Q: What does r2SCAN give for pyrite-type ZnSe₂?
A: The volumetric mass density is 5.91 g/cm3, the E_compound − E_competing phases is 135 meV/atom and the cohesive energy (E_coh) is 2.61 eV per atom.

Q: What does r2SCAN give for LaPt₂Cd₃ [P6/mmm]?
A: The net magnetization is 0.00 μ_B/atom.

Task: estimate the r2SCAN with spin-orbit coupling result for HfWSi [P-62m].
Answer: average spin splitting at the Fermi level (r2SCAN) 91 meV

Q: What does r2SCAN give for PbHfO₃ [Pna2₁]?
A: The net magnetization is 0.00 μ_B/atom.

Task: estimate the r2SCAN+rVV10 result for Sr2AgO2I2 [I4/mmm].
Answer: mean atomic volume 24.4 A^3/atom

Q: What does r2SCAN+rVV10 give for CdAlSbS [R3m]?
A: The volumetric mass density is 4.51 g/cm3, the E_compound − E_competing phases is 36 meV/atom and the cohesive energy (E_coh) is 3.29 eV per atom.

Q: What does r2SCAN+rVV10 give for MgHgSe₂ [I-42d]?
A: The formation energy is -0.83 eV per atom.

Task: estimate the r2SCAN+rVV10 result for Hf₃InC₂ MAX phase.
Answer: net magnetization 0.00 μ_B/atom

Task: estimate the r2SCAN, of the electrons alone, at long wavelengths result for LiCN2H [R3].
Answer: index of refraction (n) 1.715 and double refraction 0.337

Task: estimate the r2SCAN+rVV10 result for alpha-AlF₃ [R-3c].
Answer: mean atomic volume 10.4 A^3/atom
In the lab, it shows a volume of 10.92 Å³/atom (diffraction).

Task: estimate the r2SCAN+rVV10 result for TaS3 [P21/m].
Answer: formation energy -0.96 eV per atom

Task: estimate the r2SCAN result for BaMgAsH [P3m1] (remark: without LO-TO splitting).
Answer: maximum zone-center phonon frequency (no LO-TO splitting) 998 cm-1

Task: estimate the r2SCAN result for NaNbO₂F₂ [P2₁/c].
Answer: net magnetization 0.00 μ_B/atom

Q: What does r2SCAN give for AuAlSe₂ [P4₂/m]?
A: The volumetric mass density is 5.42 g/cm3 and the cohesive energy (E_coh) is 3.66 eV per atom.

Q: What does r2SCAN give for CoSb2-type RhP₂?
A: The volumetric mass density is 6.04 g/cm3, the E_compound − E_competing phases is -38 meV/atom and the cohesive energy (E_coh) is 4.81 eV per atom.
Measurements on it find a density of 6.119 g/cm³ (x-ray).

Q: What does isotropic Eliashberg theory in PBEsol give for NaSn₂As₂ [R-3m]?
A: The isotropic Eliashberg Tc is 1.7 K.
In the lab, it shows a superconducting temperature of 1.3 K (by resistivity and specific heat, on single crystals).

Q: What does r2SCAN give for Na₃MoO₃F₃ [R3]?
A: The volumetric mass density is 3.42 g/cm3, the E_compound − E_competing phases is -22 meV/atom and the cohesive energy (E_coh) is 4.64 eV per atom.

Task: estimate the r2SCAN result for ThIrSi [Pnma].
Answer: net magnetization 0.00 μ_B/atom

Task: estimate the HSE06 result for Rb₃(CO₃)F [R-3c].
Answer: calculated minimum direct band gap 5.39 eV

Q: What does r2SCAN, of the electrons alone, at long wavelengths give for Zn₂GeSiSb₄ [I-4]?
A: The double refraction is 0.061 and the index of refraction (n) is 4.000.

Q: What does r2SCAN give for Sc₂Au₂Sn [P4/mbm]?
A: The volumetric mass density is 9.83 g/cm3, the E_compound − E_competing phases is 50 meV/atom, the cohesive energy (E_coh) is 4.44 eV per atom and the density of states at the Fermi level is 0.34 per eV per atom.

Task: estimate the r2SCAN+rVV10 result for CsPbSn₄ [P6/mmm].
Answer: volumetric mass density 6.66 g/cm3, E_compound − E_competing phases 93 meV/atom, cohesive energy (E_coh) 3.08 eV per atom and density of states at the Fermi level 0.38 per eV per atom

Task: estimate the r2SCAN result for Mg₂NbBO₆ [Pnma].
Answer: volumetric mass density 4.16 g/cm3, E_compound − E_competing phases 1 meV/atom and cohesive energy (E_coh) 6.25 eV per atom

Q: What does PBEsol give for Sc₄Pt₃ [P4/mmm]?
A: The mean atomic volume is 19.2 A^3/atom.

Task: estimate the PBEsol result for YB₆ [Pm-3m].
Answer: mean atomic volume 9.7 A^3/atom

Task: estimate the r2SCAN+D4 result for ZrSe₂ [R-3m].
Answer: mean atomic volume 26.8 A^3/atom

Q: What does r2SCAN+rVV10 give for Rb₂O₂ [Immm]?
A: The formation energy is -1.19 eV per atom.
Experiment gives Rb2O2 (Immm) a formation enthalpy of -472 kJ/mol (298 K).

Q: What does r2SCAN, of the electrons alone, at long wavelengths give for CuTaCl₆ [R-3]?
A: The index of refraction (n) is 2.527 and the double refraction is 0.117.

Task: estimate the rev-vdW-DF2 result for Sr3CaTl2N2 [Amm2].
Answer: volumetric mass density 6.15 g/cm3, E_compound − E_competing phases 21 meV/atom and density of states at the Fermi level 0.40 per eV per atom

Task: estimate the r2SCAN result for Ag3O2 [R-3m].
Answer: formation energy -0.04 eV per atom

Task: estimate the HSE06 result for RbSnCl₃ [P2₁/m].
Answer: calculated minimum direct band gap 3.85 eV

Task: estimate the r2SCAN+rVV10 result for Sr2Ni5Si3 [P-3m1].
Answer: calculated band gap 0.00 eV